With DFT (r2SCAN), we obtain for tetragonal MnNi3Pd3Pt (space group P-4m2) (lattice fixed to that of MnFe3PtNi3) (remark: doubtful) a mean density of states in a window of roughly ±0.2 eV centred on E_F of 0.869 states/eV per atom, a near-E_F spin polarization of -52.48 % and a highest spin moment of any atom of 3.740 Bohr magnetons. Calculations on rhombohedral CsDyS2 (space group R-3m) with hybrid DFT (HSE06) yield a net magnetic moment μ of 1.25 μ_B/atom. Calculations on tetragonal CrO6Sr2Ta (space group P4/mbm) (spin polarization neglected) with PBEsol+SOC (remark: doubtful: it includes the strain energy of another functional's geometry) yield an energy difference ΔE relative to the ferromagnetically initialised solution of 600.8 meV per Cr atom. With DFT (r2SCAN), we obtain for NbW2Mo3Co7 (space group R3m) (-3.6% biaxial strain in the (0001) plane, other dimensions held) a calculated band gap of 0.00 eV. With DFT (r2SCAN), we obtain for tetragonal Np2Rh2Sn (space group P4/mbm) (uniaxial strain ε = +3% along [001]) a mean density of states in a window of roughly ±0.2 eV centred on E_F of 0.913 states/eV per atom, a near-E_F spin polarization of 49.21 %, a highest spin moment of any atom of 3.361 Bohr magnetons, an energy relative to the unstrained structure of 4.882 meV atom⁻¹ and a uniaxial stress (+ tensile, − compressive) of 2.533 GPa. With DFT-PBEsol, we obtain for NiCo (space group Pmma) (at 9 GPa) a calculated band gap of 0.00 eV. Calculations on monoclinic O2Sr (space group C2/c) with vdW-DF-cx (remark: doubtful: the differences between the cells may be largely numerical noise or rounding) yield a direction-averaged hole mass m_h (harmonic mean) of 1.742 m_0. Calculations on O4SiZn2 phase II (uniaxial strain ε = -3% along [001]) with DFT-PBEsol yield an energy relative to the unstrained structure of 2.715 meV atom⁻¹ and a uniaxial stress (+ tensile, − compressive) of -2.435 GPa. Calculations on orthorhombic AuC2N3 (space group Cmcm) with HSE06+D3(BJ) yield a calculated minimum direct band gap of 3.168 eV. Calculations on monoclinic CaGe2O5 with AK13 yield a calculated band gap of 3.84 eV. Calculations on rhombohedral Fe4GaHf3 (space group R-3m) with vdW-DF2 yield a mean density of states in a window of roughly ±0.2 eV centred on E_F of 0.935 states/eV per atom. Calculations on rhombohedral F3NaZn (space group R3c) with BLYP+U yield an electron effective mass m* of 0.49 m_0. With DFT (r2SCAN), we obtain for orthorhombic Cr5Fe (space group Cmmm) (remark: doubtful) a near-E_F spin polarization of 39.48 %, a modulus of rigidity (Hill average) of 116.3 GPa, an isotropic Young's modulus in the Voigt–Reuss–Hill (VRH) scheme of 263.1 GPa, a Poisson's ratio from the Hill-averaged bulk and shear moduli of 0.131, a longitudinal sound velocity v_l (polycrystalline) of 6.260 km/s and a transverse sound velocity v_t of the polycrystalline aggregate of 4.079 km/s. With rigid-ion Morse (force field), we obtain for davemaoite (CaO3Si) (space group Pm-3m) (at a pressure of 9 GPa) a V/N of 9.3 Å³/atom. When CaO3Si (P-1) at ambient pressure is measured, the volume is 13.26 Å³/atom (diffraction). With SCAN, we obtain for Mn4GaC2As (space group P-6m2) (at 3 GPa) a V/N of 11.0 Å³/atom. With DFT-PBEsol, we obtain for NdIrAs (space group I41md) a V/N of 20.5 Å³/atom. Calculations on MgZr4N5 (space group I4/m) with PET-OMat-S (machine-learned potential) yield a bulk modulus B_0 of 221 GPa. With r2SCAN+D3(BJ), we obtain for monoclinic Re2S7TeW2 (space group Pm) a formation enthalpy of -0.60 eV per atom. Calculations on PbHgSe2 (space group Amm2) (at 2 GPa) with r2SCAN+rVV10 yield a longest center-to-vertex distance in the Se coordination polyhedron of 2.983 Å and a volume change of -4.532 %. Calculations on rhombohedral Sb2Se2Te (space group R3m) (shear strain of +1.2% between the [11-20] and [0001] directions) with rev-vdW-DF2 (remark: doubtful) yield a direction-averaged hole mass m_h (harmonic mean) of 0.153 m_0. Calculations on tetragonal FeO4Sb (space group I41md) ((001)-plane biaxial strain: +1.2%) with DFT-PBEsol yield a V/N of 11.2 Å³/atom. With r2SCAN+D3(BJ), we obtain for monoclinic C10H4Bi2S2 (space group P21/c) (+2% equibiaxial strain in (001), other strain components zero) a mean density of states in a window of roughly ±0.4 eV centred on E_F of 0.096 states/eV per atom, an energy relative to the unstrained structure of 2.321 meV atom⁻¹ and a mean in-plane stress σ_∥ (positive = tensile) of 1.248 GPa. With DFT-PBEsol, we obtain for tetragonal AgCu2O4P (space group I-42m) a V/N of 11.6 Å³/atom. With DFT-PBEsol, we obtain for tetragonal Cu8Ga (space group I4/mmm) a V/N of 11.7 Å³/atom. Calculations on tetragonal CaO3Ti with MGGAC yield a calculated minimum direct band gap of 3.002 eV. In the lab, CaO3Ti (orthorhombic perovskite, Pnma) shows a smallest direct gap of 3.5 eV (Gamma-Gamma, approximate). With DFT-PBEsol, we obtain for rhombohedral Al3As5In4Sb2 (space group R3m) ((10-10)-plane biaxial strain: -0.8%) an energy relative to the unstrained structure of 0.972 meV atom⁻¹ and a mean in-plane stress σ_∥ (positive = tensile) of -0.780 GPa. With HSE06+D3, we obtain for hexagonal GaS (uniaxial strain ε = -0.75% along [11-20]) a calculated band gap of 2.57 eV. Experimentally, unstrained GaS (P63/mmc) has a band gap of 2.5 eV. Calculations on monoclinic Co2Fe8PdPt (space group C2/m) with DFT (LDA) (remark: doubtful: it includes the strain energy of another functional's geometry) yield a formation enthalpy of 0.08 eV per atom. Calculations on triclinic Cd3Hg3Se2Te6Zn2 (space group P1) with MACE-MPA-0 (machine-learned potential) yield a V/N of 33.4 Å³/atom. With DFT-PBEsol, we obtain for CuHg2GaS4 (space group Aem2) a V/N of 21.6 Å³/atom. With DFT-PBEsol, we obtain for orthorhombic Al2CoO8S (space group Cmmm) (+1.6% equibiaxial strain in (001), other strain components zero) (remark: doubtful: two programs disagree under PBEsol) an energy relative to the unstrained structure of 5.751 meV atom⁻¹. Calculations on MoO3-II with rev-vdW-DF2 yield a V/N of 12.8 Å³/atom. In experiments on MoO3 (Pnma), the volume is 12.68 Å³/atom (diffraction).